Formula & Symmetry & Case & Theory & Remark & Result & lab value \\
\hline
CuAgSn$_{2}$N$_{2}$O$_{2}$ & No. 6 & - & HSE06 hybrid DFT & - & calculated min. direct gap 2.078 eV & - \\
NiWO4 & P2/c & +2% biaxial strain in the (001) plane, other dimensions held & PBEsol0 & not the ground state & largest local spin magnetic moment μ$_{spin}$ 1.750 μB & unstrained NiWO4 (P2/c): ordered moment 2.25 μB (single crystal, for Ni, single-crystal neutron diffraction) \\
YBiO$_{3}$ & No. 148 & - & PET-OMat-S (machine-learned potential) & - & volume 15.8 Å³ per atom & - \\
BaPbGe$_{2}$O$_{6}$ & No. 225 & - & HSE06 hybrid DFT & - & calculated min. direct gap 1.371 eV; hole effective mass m$_{h}$* harmonically averaged over directions 0.902 mₑ & - \\
BeZn$_{2}$CdSe$_{4}$ & No. 111 & - & r2SCAN meta-GGA & - & lowest Γ-point phonon frequency excluding acoustic modes (imaginary reported as negative) 59.29 cm-1; mean clamped-ion dielectric constant 6.237; mean long-wavelength refractive index 2.497 & - \\
ScSnTe & No. 129 & +0.5% biaxial strain in the (001) plane & DFT-LDA & - & lowest Γ-point phonon frequency excluding acoustic modes (imaginary reported as negative) 41.42 cm-1 & - \\
CrAu$_{3}$ & No. 221 & - & HSE06 hybrid DFT & doubtful: it includes the strain energy of another functional's geometry & formation energy -0.12 eV/atom & - \\
HfTi2Li3 & P4/mmm & - & PET-OMat-S (machine-learned potential) & without LO-TO splitting & maximum zone-center phonon frequency (no LO-TO splitting) 416 cm-1 & - \\